Calculated properties

## antifluorite Mg2Ge (space group Fm-3m)
GGA-PBE results
G_H: 42.20 GPa
aggregate Young's modulus Y (VRH): 98.84 GPa
elastic stiffness c11: 107.2 GPa
elastic stiffness c12: 21.56 GPa
elastic stiffness c44: 41.81 GPa
experiment: shear modulus 46.9 GPa (single crystal, isotropic average of measured single-crystal elastic constants), C11 117.9 GPa (sound velocities), C12 23 GPa, C44 46.5 GPa

## thallium bismuth sulfide (TlBiS2) (space group R-3m, rhombohedral)
r²SCAN results
V/N: 27.3 Å^3/atom
experiment: volume 26.59 Å³/atom (295 K, diffraction)

## HfTlAlAs2 (space group P-4m2, tetragonal)
GGA-PBE results
V/N: 27.9 Å^3/atom

## Ba2Sn (space group Pnma, orthorhombic), +4.5% strain along the [001] axis, no transverse cell relaxation
RPBE results
E_strained − E_unstrained: 10.98 meV per atom
uniaxial stress σ (positive in tension): 1.618 GPa

## TaNb2W3 (space group P2/m, monoclinic)
r²SCAN results
D_calc: 15.09 g/cm^3
nearest-neighbor distance averaged over all atoms: 2.753 Å

## Sn3N4 (space group I-43d)
HSE06@PBE results
calculated smallest valence-to-conduction band gap at the same k-point: 1.046 eV
experiment: Sn3N4 (Fd-3m): band gap 1.6 eV (powder, soft X-ray absorption and emission spectroscopy)

## VMoN2 (space group P4/mmm), at 9 GPa
GGA-PBE results
remark: doubtful
mean Fermi velocity ⟨v_F⟩: 3.990 10⁵ m/s
largest local spin magnetic moment μ_spin: 0.399 μ_B

## Pb3NAs (space group Pnma, orthorhombic)
PET-OMat-S (machine-learned potential) results
remark: doubtful: it relaxed to a cell whose proportions differ from the given one's by over 8%
G_H: 8.86 GPa
aggregate Young's modulus Y (VRH): 25.20 GPa
Poisson's ratio ν_H in the Hill approximation: 0.422
longitudinal wave velocity of the polycrystalline aggregate: 2.639 km s⁻¹
polycrystalline shear wave velocity: 0.968 km s⁻¹
Debye temperature from elastic constants: 112.0 K

## Ti6IrAu (space group Pm-3, cubic), uniaxial [001] strain of +1.5%
GGA-PBEsol results
calculated band gap: 0.00 eV

## SnSi2 (space group P3m1, trigonal)
GGA-PBE results
density of states within about 0.4 eV of the Fermi energy: 0.136 states/eV per atom

## ordered WS0.75Se1.25 (space group P3m1, trigonal), -1% isotropic strain within the (0001) plane
PBE+D3(BJ) results
E_strained − E_unstrained: 3.313 meV per atom
average of the two in-plane principal stresses (tension taken as positive): -2.697 GPa

## Ga4Al2N5P (space group P3m1, trigonal)
GGA-PBE results
V/N: 12.6 Å^3/atom